First-principles data

Crystal, Space group, Method, Calculated E_gap [eV], experimental value
Ba2BrSb, "R-3m, No. 166", r2SCAN+rVV10, 1.1, -
C14 Laves phase Re2Sc, -, PBE, 0.0, "band gap = 0 eV (MgZn2 type, a metal, no gap)"
Nb4S2TaTe2, "Cm, No. 8", r2SCAN, 0.0, -
Ba3AlP3, Cmce, HSE06, 1.3, -
CsPo2Y, "R-3m, No. 166", HSE06, 1.7, -
CuSbTe2, "P63mc, No. 186", HSE06, 0.8, -
vanadinite (ClO12Pb5V3), -, r2SCAN+rVV10, 2.9, "band gap = 2.99 eV (powder, diffuse reflectance)"
Li2O6PoSn, "Pnn2, No. 34", r2SCAN, 1.6, -
BaH6Li2Ra, "P4/mmm, No. 123", r2SCAN, 3.0, -
Li2NaSb, "Fm-3m, No. 225", r2SCAN+rVV10, 1.2, -
Al2O5Pb2, "Ima2, No. 46", HSE06, 1.7, -
BeCN2, "Pbcm, No. 57", r2SCAN+rVV10, 1.9, -
CeP, "Fm-3m, No. 225", r2SCAN+rVV10, 0.0, -
scheelite-type AgO4Tc, -, HSE06, 2.8, -
Ba2K6Na4O7, "P-3m1, No. 164", r2SCAN, 2.5, -
Cu2O2Sr, "I41/amd, No. 141", HSE06, 3.2, "band gap = 3.34 eV (polycrystal, spectroscopic ellipsometry)"
Lu2MgS4, "Fd-3m, No. 227", HSE06, 2.9, -
AuCa2N, "Cmcm, No. 63", PBE, 0.0, -
Ce2N2Te, "I4/mmm, No. 139", HSE06, 1.5, -
BiK3S3, "P213, No. 198", HSE06, 3.4, -
CuKPRb, "Pbcm, No. 57", DD-r2SCANH with spin-orbit coupling, 2.4, -
NaPo2Y, "R-3m, No. 166", HSE06, 1.5, -
Al3IrO6, R3, HSE06, 4.7, -
LiAl3O(BO4)(BO3), P21/m, DD-r2SCANH, 10.4, -